Calculated properties

formula  symmetry  system  method  volume per atom [Å3/atom]  experiment
LaAl<sub>4</sub>Si<sub>3</sub>  No. 148  -  r²SCAN  21.0  -
Sr<sub>3</sub>Sn<sub>3</sub>Bi<sub>4</sub>  No. 166  NSP calculation  r²SCAN  36.3  -
EuTa<sub>2</sub>S<sub>6</sub>  No. 60  -  r²SCAN  22.1  -
BeW<sub>2</sub>N<sub>4</sub>  No. 160  -  r²SCAN  9.2  -
V2S3  C2/c  -  r²SCAN  17.2  -
Ru<sub>2</sub>WO<sub>7</sub>  No. 14  -  r²SCAN+rVV10  11.1  -
Sr<sub>3</sub>Sc<sub>2</sub>O<sub>6</sub>  No. 167  -  HSE  14.2  -
chalcopyrite AgAlS<sub>2</sub>  -  -  r²SCANh  21.2  volume 20.80 Å³/atom (diffraction)
GdCoAl<sub>2</sub>  No. 63  -  r²SCAN  17.8  -
NiSi<sub>9</sub>  No. 147  -  r²SCAN  18.6  -
Sn<sub>5</sub>Te<sub>4</sub>  No. 164  -  r²SCAN+rVV10  30.8  -
Ti<sub>2</sub>Fe<sub>3</sub>IrSi<sub>2</sub>  No. 122  -  r²SCAN  12.1  -
Ba<sub>3</sub>Zr<sub>2</sub>O<sub>6</sub>  No. 139  -  r²SCAN  17.5  -
BaNiS<sub>2</sub>  No. 63  -  r²SCAN+rVV10  23.5  BaNiS2 (P4/nmm): volume 21.82 Å³/atom (diffraction)
RhTi4N3  I4mm  -  r²SCAN  10.9  -
Ca<sub>3</sub>LaGaSb<sub>4</sub>  No. 63  -  r²SCAN  31.2  -
Sr<sub>2</sub>Gd<sub>2</sub>O<sub>5</sub>  No. 55  -  r²SCAN  16.0  -
CaCdVO<sub>3</sub>Te  No. 1  -  r²SCAN  20.6  -
Sr<sub>2</sub>ZrSe<sub>4</sub>  No. 14  -  r²SCAN  28.0  -
CaGeO<sub>4</sub>  No. 2  -  r²SCAN  14.9  -
Co2Zr2TaN5  C2/m  -  r²SCAN  11.1  -
Cr3Si4O12  P21  -  r²SCAN+U+rVV10  10.8  -
La<sub>2</sub>Te<sub>3</sub>  No. 122  -  r²SCAN+rVV10  33.8  -
CuMg<sub>2</sub>InSe<sub>4</sub>  No. 8  -  r²SCAN+rVV10  25.1  -
Pr2PtGeRu2O12  P312  -  r²SCAN+rVV10  13.0  -
Sr<sub>3</sub>FeN<sub>3</sub>  No. 176  -  r²SCAN  18.9  -
Ti<sub>2</sub>GeWN<sub>6</sub>  No. 14  -  r²SCAN  12.2  -
beta-WSi<sub>2</sub>  -  -  r²SCAN  13.3  WSi2 (I4/mmm): volume 13.48 Å³/atom (diffraction)
Li<sub>2</sub>MgO<sub>2</sub>  No. 122  -  r²SCAN  10.3  -
MgZnMo2N4  R3m  -  r²SCAN  10.2  -
NiCoO<sub>2</sub>  No. 166  -  r²SCAN  9.2  -
HfO(NO<sub>3</sub>)<sub>2</sub>  No. 82  -  r²SCAN+rVV10  13.9  -